First-principles data

Q: What does GFN1-xTB (tight binding) give for Co2NiSi6 (Immm) (external pressure of 10 GPa)?
A: The average volume per atom is 13 Å³ per atom.

Q: What does GFN1-xTB (tight binding) give for CuPt-ordered Ga2PAs (R3m)?
A: The average volume per atom is 23 Å³ per atom.

Task: estimate the DFT-LDA result for CuAu-I ordered In0.5Ga0.5As (external pressure of 1.5 GPa) (remark: without LO-TO splitting).
Answer: top zone-centre optical mode 253 cm⁻¹

Q: What does GGA-PBEsol give for Co4NiSi10 (R-3m) (+4.5% shear deformation between [1-100] and [0001])?
A: The density of states within about 0.4 eV of the Fermi energy is 0.299 states/eV per atom, the E(ε) − E(0) is 5.895 meV atom⁻¹ and the shear stress is 3.340 GPa.

Task: estimate the HSE06@PBE result for a two-dimensional crystal of germanium monoxide.
Answer: calculated smallest valence-to-conduction band gap at the same k-point 3.754 eV

Task: estimate the GGA-PBEsol result for orthorhombic PtSi (Pnma).
Answer: lattice parameter a 5.585 Å, cell parameter along the b axis 3.607 Å, c-axis lattice parameter 5.913 Å, ρ_calc 12.44 g/cm^3, average nearest-neighbor distance ⟨dNN⟩ 2.421 Å and shortest Pt–X distance (X any atom) 2.421 Å
Measurements on it find a = 5.595, b = 3.603, c = 5.932 Å (diffraction, on the paper's own axes) and a density of 12.4 g/cm³ (300 K).

Q: What does GGA-PBEsol give for SnSi2CGe2 (P3m1) (ε_biax = -1% in the (0001) plane)?
A: The average volume per atom is 19 Å³ per atom.

Q: What does GFN1-xTB (tight binding) give for AlB3N4 (Imm2) (remark: doubtful: it relaxed to a cell whose proportions differ from the given one's by over 8%)?
A: The average volume per atom is 12 Å³ per atom.

Q: What does GGA-PBEsol give for NaInS2 (Pna21)?
A: The formation energy from the elements is -0.9 eV per atom.

Q: What does PET-MAD-S 1.6 (machine-learned potential) give for iron (Fm-3m)?
A: The incompressibility is 247 GPa.
Experiment gives Fe (bcc, Im-3m) a bulk modulus of 160 GPa.

Q: What does PET-OMat-S (machine-learned potential) give for ordered In0.2Al0.8Sb (Cm)?
A: The incompressibility is 46 GPa.

Q: What does PBE+U give for K3Mn6O13 (C2/m)?
A: The total magnetic moment per atom is 0.9 μ_B/atom.

Task: estimate the LAK result for MoSi2-type Au2Al (I4/mmm).
Answer: average volume per atom 17 Å³ per atom

Q: What does PET-OMat-S (machine-learned potential) give for Ba2Pd4PBi3 (P4mm)?
A: The formation energy from the elements is -0.6 eV per atom.

Q: What does GGA-PBE give for InGaAlSb3 (P3m1) (ε_biax = +1.5% in the (0001) plane)?
A: The average volume per atom is 33 Å³ per atom.

Task: estimate the r²SCAN result for Sc3Al2N5 (C2/m) (-3% biaxial strain in the (100) plane).
Answer: average volume per atom 10 Å³ per atom